First-principles data

With PBEsol, we obtain for rhodium [P63/mmc] ((0001) plane strained biaxially by -2%) an atomic volume of 13 Å³ per atom. In the lab, unstrained Rh (Fm-3m) shows a volume of 13.75 Å³/atom (diffraction). With PBEsol, we obtain for PbCd3Se4 [Pmmm] an atomic volume of 24 Å³ per atom. Calculations on Rb4HCl2Br [P2/m] (uniaxially strained by +1% along [100]) with r2SCAN yield an atomic volume of 36 Å³ per atom. Calculations on AlSiCN [P3m1] ((0001) plane strained biaxially by -1.2%) with vdW-DF-cx yield an atomic volume of 10 Å³ per atom. Calculations on TiAg2SeTe2 [Cmc21] with r2SCAN yield an atomic volume of 29 Å³ per atom. With r2SCAN, we obtain for HgIn4SeTe2 [P2/m] (at 1 GPa) an atomic volume of 28 Å³ per atom. Calculations on ZnRhCa [Imma] with LDA yield an atomic volume of 17 Å³ per atom. Calculations on InSr3O [Pm-3m] ((001) plane strained biaxially by -1%) with BEEF-vdW yield an atomic volume of 29 Å³ per atom. Calculations on RhMnHf2 [P4/mmm] with r2SCAN yield an atomic volume of 16 Å³ per atom. With r2SCAN, we obtain for Sn5Se3Te2 [C2/m] an atomic volume of 29 Å³ per atom. With SCAN, we obtain for TaNi [P4/nmm] an atomic volume of 14 Å³ per atom. Calculations on FeNi7 [Fm-3m] with MACE-MPA-0 (machine-learned potential) yield an atomic volume of 11 Å³ per atom. With r2SCAN, we obtain for LaTeF [R-3m] an atomic volume of 29 Å³ per atom. Calculations on chalcopyrite CdGeP2 [I-42d] with MS-B86bl yield an atomic volume of 23 Å³ per atom. Experimentally, it has a volume of 22.15 Å³/atom (diffraction). Calculations on C2INO [P-1] (at 4 GPa) with HSE06+D3 yield an atomic volume of 17 Å³ per atom. Calculations on HgGaAlSeTe3 [P1] with PBEsol yield an atomic volume of 30 Å³ per atom. Calculations on NiIr5 [P4/mmm] with HISS yield an atomic volume of 13 Å³ per atom. Calculations on WNb2CN2 [Amm2] with HSE06 yield an atomic volume of 11 Å³ per atom. Calculations on AlGa2InSb4 [Amm2] ((100) plane strained biaxially by -2%) with MS-B86bl yield an atomic volume of 30 Å³ per atom. Calculations on NbTi3Zr4Ge4 [I-42m] with PBEsol yield an atomic volume of 18 Å³ per atom. Calculations on Au2V3 [I4/mmm] with r2SCAN yield an atomic volume of 15 Å³ per atom. Calculations on SnInAg2Sb2 [Cm] with PET-OMAD-S (machine-learned potential) yield an atomic volume of 23 Å³ per atom. With PBEsol, we obtain for FeSr2O2F2 [I4/mmm] an atomic volume of 14 Å³ per atom. Calculations on VMo3Ta2C3 [P3m1] with PBEsol yield an atomic volume of 12 Å³ per atom. With PET-MAD-S 1.6+D3(BJ) (machine-learned potential), we obtain for PdSrBr6 [R-3] an atomic volume of 30 Å³ per atom. With MACE-MPA-0 (machine-learned potential), we obtain for Zr2Lu2O7 pyrochlore an atomic volume of 13 Å³ per atom. With r2SCAN, we obtain for MoP2 [C2/m] (at 12 GPa) an atomic volume of 14 Å³ per atom. Calculations on NiBaSi [P4/nmm] with HSE06 yield an atomic volume of 27 Å³ per atom. Calculations on PtKRbC2 [P3m1] with TM yield an atomic volume of 25 Å³ per atom. With r2SCAN, we obtain for KCsGeCl6 [F-43m] an atomic volume of 29 Å³ per atom. Calculations on SnNi6Hf [P-6m2] with rev-vdW-DF2 yield an atomic volume of 13 Å³ per atom. With SCAN, we obtain for titanium nitride [P63/mmc] (starting from the wurtzite structure) an atomic volume of 11 Å³ per atom. In experiments on TiN (Fm-3m), the volume is 9.51 Å³/atom (diffraction).